rocksalt hafnium nitride
functional: PBE
V/N: 11.7 Å3/atom
lab value: volume = 11.53 Å³/atom (diffraction)

C<sub>2</sub>MoSi (#186)
functional: r2SCAN
V/N: 11.6 Å3/atom